HSE06 hybrid DFT predicts that GaInZnSe2Te2 [C2] has a calculated band gap of 1.75 eV. GAM gives SnAu3In(100) surface [Pmmn] (slab thickness = 11.1 Å) a work function of 4.12 eV. AM05 predicts that a neutral missing Ca atom (v(Ca)) (site 2 of 2) in InCa3N3 [Cmcm] (pure-element reservoirs, 28-atom supercell) (remark: doubtful: it includes the strain energy of another functional's geometry) has a formation energy of 5.96 eV. GGA-PBEsol predicts that Ag4SiGeTe6 [Cm] has a formation energy of -0.02 eV per atom. HISS gives VMgI4 [P2/m] a net magnetic moment of 0.50 μB per atom. r2SCAN meta-GGA predicts that Rh substituting for Ag in delafossite AgInO2 [R-3m] (1 in 7) has a net spin moment of the cell of 2 μB. DFT-LDA gives GaTi6N(11-20) surface [R-3] (slab thickness = 11.5 Å) (remark: doubtful: it includes the strain energy of another functional's geometry) a surface energy of 2.42 J/m². r2SCAN meta-GGA gives InSc2N(001) surface [Cmcm] (slab thickness = 6.7 Å) a surface energy of 1.08 J/m². HSE06 hybrid DFT predicts that KLaS2 [R-3m] has a calculated band gap of 3.53 eV. Experiment gives KLaS2 (R-3m) a band gap of 3.82 eV (doped, band edge in photoluminescence excitation). r2SCAN meta-GGA predicts that Ta on the Hf site (Ta(Hf)) in Hf4SiP [P4/mcc] (site fraction 1/16) has a substitution energy of 0.56 eV. HSE06 hybrid DFT gives CSi3 [Pmmn] a density of states within about 0.4 eV of the Fermi level of 0.030 states/eV per atom. GGA-PBEsol predicts that Cu2Sr2SSeF2 [P4mm] has a volume of 16.9 Å³ per atom. GGA-PBEsol gives MgAu7Al2 [Fmmm] a lattice constant a of 6.007 Å, a lattice constant b of 6.029 Å and a lattice constant c of 19.44 Å. HSE06 hybrid DFT predicts that Ag3AsS4(100) surface [I-42m] (slab thickness = 14.1 Å) has an electron affinity of 4.67 eV. MACE-MPA-0 (machine-learned potential) predicts that a neutral missing Ni atom (v(Ni)) in NiMoSrP2 [I-4m2] (pure-element reservoirs, 25-atom supercell) has a formation energy of 1.39 eV. r²SCAN+D3(BJ) predicts that Al substituting for Si (site 4 of 4) in Ti3Si4C7 [R3m] (25% Al) (remark: doubtful) has a net spin moment of the cell of 0.094 μB and a largest spin moment on one atom of 0.055 μB. r2SCAN meta-GGA gives P on the Cd site (P(Cd)) in wurtzite CdTe [P6_3mc] (site fraction 1/18) a lattice constant a of 4.634 Å and a lattice constant c of 7.588 Å. SG4 gives a neutral Nb vacancy in NbW7 [R-3m] (32-atom cell, Nb-rich) (remark: doubtful: it includes the strain energy of another functional's geometry) a formation energy of 4.38 eV. HSE12 gives Sn2Hg2AgCu3Te8 [C2] (remark: doubtful: it includes the strain energy of another functional's geometry) an energy of mixing from Cu2HgSnTe4 and Ag2HgSnTe4 in the I-42m structure of 2.186 meV/atom. PET-OMat-S (machine-learned potential) predicts that γ-WAg2O4 has an elastic constant C11 of 62.51 GPa, an elastic constant C12 of 67.69 GPa, an elastic constant C44 of 9.25 GPa and a highest zone-centre vibration of the computed cell of 848.4 cm⁻¹. HSE06 hybrid DFT gives Ba2Sn3O8 [C2/m] a lattice constant a of 12.60 Å, a lattice constant b of 6.482 Å, a lattice constant c of 5.465 Å, a density of 6.011 g/cm³, a mean distance to the nearest neighbour of 2.137 Å and a β of the conventional cell of 110.1 °. MACE-MPA-0 (machine-learned potential) gives Ti substituting for Zr in ZrS [I41md] (1 in 18) a substitution energy of 0.49 eV. SOGGA11 gives AlGa3Pd4La2 [C222] a density of states within about 0.4 eV of the Fermi level of 0.670 states/eV per atom. r²SCAN+rVV10 predicts that a 2D sheet of Ge2Sb4STe7 [Pm] (number of layers: 2) has a calculated band gap of 0.00 eV. DFT-LDA gives GaSc4C2Sb(11-20) surface [P-6m2] (slab thickness = 8.3 Å) a density of states within about 0.2 eV of the Fermi level of 0.401 states/eV per atom. GGA-PBEsol predicts that Al2Cu3Ni [P3m1] has a bulk modulus of 139 GPa. GGA-PBEsol predicts that a (110) film of MgTaPt2 (about 12 Å thick, with Cd for the outermost Mg) has a work function of 4.75 eV. TM predicts that Au(0001) surface [Fm-3m] (slab thickness = 9.8 Å) has a density of states within about 0.2 eV of the Fermi level of 0.304 states/eV per atom. GGA-PBEsol predicts that wolframite-type MoNiO4 (remark: not the ground state) has a largest spin moment on one atom of 1.476 μB. In experiments on MoNiO4 (C2/m), the ordered moment is 1.45 μB (for Ni, 1.5 K, neutron powder diffraction). r2SCAN meta-GGA predicts that HfZr2 [P6/mmm] has a lattice constant a of 5.008 Å and a lattice constant c of 3.127 Å. DFT-LDA predicts that Al3CuAg2W2 [P4mm] has a density of states within about 0.4 eV of the Fermi level of 0.607 states/eV per atom. r²SCAN+rVV10 gives NaIO3(100) surface [Pnma] (slab thickness = 9.6 Å) an electron affinity of 3.26 eV.